Computed values

| compound | space group | system | functional | remark | result | expt. |
|---|---|---|---|---|---|---|
| InGa₂PAs₂ | P3m1 | (112̄0) face, slab thickness = 8.1 Å | PW91 | - | electron affinity (EA) 4.0 eV | - |
| delta′-dititanium nitride | - | (001) face, slab thickness = 11.0 Å | SevenNet-l3i5 (machine-learned potential) | - | surface formation energy 1.6 J/m^2 | - |
| lead | - | (0001) thin film, t ≈ 12 Å, outermost Pb atoms replaced with Sn | PBEsol+SOC | - | DOS near EF (about ±0.2 eV) 0.564 states/eV per atom | - |
| gold aluminum sulfide (AuAlS₃) | Cc | (010) face, slab thickness = 22.5 Å | DFT-PBEsol | - | E_vac − E_VBM 6.0 eV | - |
| WSeTe | Imm2 | sheet, 1 layer | rev-vdW-DF2 | - | cleaving energy 0.3 J/m^2 | - |
| TaW₂ZrSe₆S₂ | Pm | - | MACE-MPA-0 (machine-learned potential) | doubtful: it includes the strain energy of another functional's geometry | ΔHf -0.8 eV atom⁻¹ | - |
| zirconium titanate | Pmma | - | PW91 | doubtful: it includes the strain energy of another functional's geometry | ΔHf -3.3 eV atom⁻¹ | ZrTiO4 (Pbcn): formation enthalpy = -2024.1 kJ/mol (298 K) |
| cinnabar-type mercury selenide | P3₁21 | (101̄0) face, slab thickness = 6.2 Å | DFT (r2SCAN) | - | E_vac − E_VBM 5.7 eV | HgSe (F-43m): ionisation energy = 5.8 eV (photoelectric threshold) |
| rock-salt RbF | Fm-3m | (001) surface, 17.2 Å film | HSE06@PBE | - | electron affinity (EA) 0.7 eV | - |
| tungsten molybdenum sulfide (WMoS₄) | P6̄m2 | neutral molybdenum self-interstitial, 24-atom host supercell | PBE+D3(BJ) | doubtful: the moment doesn't fit the electron count, so bands are partly filled on this k-mesh | net spin magnetization integrated over the cell 0.515 μ_B; max. atomic spin moment ms 0.186 μ_B | - |
| rhombohedral Sb | R-3m | (0001) surface, 18.4 Å film | DFT-PBE | doubtful: it includes the strain energy of another functional's geometry | surface formation energy 0.2 J/m^2 | - |
| indium gallium antimonide (In₂Ga₃Sb₅) | Imm2 | - | MACE-MPA-0 (machine-learned potential) | - | K0 45 GPa | - |
| Mo2As3P | Cm | - | optB88-vdW | - | DOS near EF (about ±0.4 eV) 0.348 states/eV per atom | - |
| beta-Ge3N4 | P63/m | Al substituting for Ge, 1 in 12 | DFT-PBE | - | unit cell dimension a 8.139 Å; c 3.102 Å; mean distance between the dopant and its 4 nearest neighbours 1.862 Å; atomic volume change ΔΩ/Ω0 0.319 % | - |
| CuAl4 | Immm | - | rSCAN | - | calculated band-gap energy 0.0 eV | - |
| Al₃PAs₂ | Cm | neutral missing aluminum atom (site 4 of 6), 36-atom host supercell | hybrid DFT (HSE06) | doubtful: the moment doesn't fit the electron count, so bands are partly filled on this k-mesh | calculated max. energy gap near EF 1.192 eV; calculated electronic gap between occupied and empty levels 0.000 eV; net spin magnetization integrated over the cell 2 μ_B; max. atomic spin moment ms 0.288 μ_B | - |
| BaCaF₂Cl₂ | Imma | - | PET-MAD-S 1.6 (machine-learned potential) | doubtful: the cell and its end members may not have kept one structure | mixing energy relative to CaFCl and BaFCl in the P4/nmm structure 42.40 meV atom⁻¹ | - |
| titanium tungsten molybdenum sulfide (Ti₂WMoS₈) | P3m1 | - | PBE+D3(BJ) | doubtful | DOS near EF (about ±0.4 eV) 0.199 states/eV per atom | - |
| sodium copper chloride (NaCuCl₂) | P3m1 | - | DFT-PBE | - | Voigt–Reuss–Hill shear modulus 3.17 GPa; Young's modulus (Voigt–Reuss–Hill average) 9.16 GPa; elastic stiffness constant C11 36.08 GPa; elastic stiffness constant C12 23.42 GPa; elastic stiffness constant C13 19.53 GPa; elastic stiffness constant C33 48.90 GPa | - |
| NbTi₃Si₂Ge₂ | Pm | - | DFT-PBE | - | unit cell dimension a 4.597 Å; lattice constant b 3.624 Å; c 7.567 Å | - |
| Ni-Cu-Al compound NiCuAl₂ | P4/mmm | (110) face, slab thickness = 8.2 Å | DFT-PBEsol | - | surface formation energy 1.5 J/m^2 | - |
| orthorhombic zinc germanium nitride | Pna2₁ | - | DFT-PBEsol | doubtful: it includes the strain energy of another functional's geometry | ΔHf -0.3 eV atom⁻¹ | - |
| In₂AsSb | P3m1 | - | DFT-PBE | doubtful: the k-mesh, or the interpolation on it, may be too coarse | Voigt–Reuss–Hill shear modulus 18.75 GPa; Young's modulus (Voigt–Reuss–Hill average) 48.86 GPa; elastic stiffness constant C11 65.92 GPa; elastic stiffness constant C12 34.59 GPa; Poisson's ratio from the Hill-averaged bulk and shear moduli 0.302; polycrystalline longitudinal sound velocity 3.515 km s⁻¹ | - |
| CuAl7 | Cmmm | (010) surface, 5.8 Å film | DFT-PBE | doubtful: the k-mesh, or the interpolation on it, may be too coarse | DOS near EF (about ±0.2 eV) 0.396 states/eV per atom | - |
| β-yttrium pyrosilicate | - | indium substituting for yttrium, 1 of 8 replaced | DFT-PBE | - | unit cell dimension a 6.894 Å; lattice constant b 9.019 Å; c 4.775 Å; mean distance between the dopant and its 6 nearest neighbours 2.215 Å; atomic volume change ΔΩ/Ω0 -0.927 % | - |
| Co-Cu compound CoCu | P3̄m1 | - | MEAM (force field) | - | average volume per atom 11 Å³ per atom | - |
| Y2C2IBr | - | Se substituting for Br in a sheet, 1 in 4 | DFT-PBE | - | energy of substitution 0.9 eV | - |
| Nb-W-Mo compound Nb₂WMo₂ | C2/m | (100) face, slab thickness = 13.0 Å | DFT-PBEsol | - | WF 3.8 eV | - |
| niobium molybdenum tungsten sulfide (NbMoWS₆) | P1 | isolated sheet, number of layers: 1 | DFT-PBEsol | - | WF 6.0 eV | - |
| CoNiGeSi | Pmc2₁ | - | DFT (LDA) | doubtful: it includes the strain energy of another functional's geometry | ΔHf -0.5 eV atom⁻¹ | - |
| scandium indium aluminum nitride (ScInAl₂N₄) | P2/m | neutral missing nitrogen atom (next to 3 Al, 2 In and 1 Sc), 32-atom host supercell | DFT-PBE | doubtful | net spin magnetization integrated over the cell 0.151 μ_B; max. atomic spin moment ms 0.024 μ_B | - |
| C54-titanium disilicide | - | - | DFT (r2SCAN) | - | calculated band-gap energy 0.0 eV | band gap = 0 eV (a metal, no gap) |